formula & space group & system & method & result & experiment \\
\hline
TiHfSe2Te2 & P2/m & - & rVV10 & volume per atom 27.1 A^3/atom & - \\
Au2Ca3 & P-3m1 & - & DFT (LDA) & volume per atom 25.7 A^3/atom & - \\
anti-CdCl2-type Y2C & - & -0.8% biaxial strain in the (0001) plane & r²SCAN+D3(BJ)-ATM & volume per atom 22.6 A^3/atom & unstrained Y2C (R-3m): volume = 22.71 Å³/atom (diffraction) \\
SnHg2ZnS4 & I-42m & - & DFT-HSE06 & lowest optical-branch frequency at the BZ center (negative for an imaginary mode) 26.20 cm-1 & - \\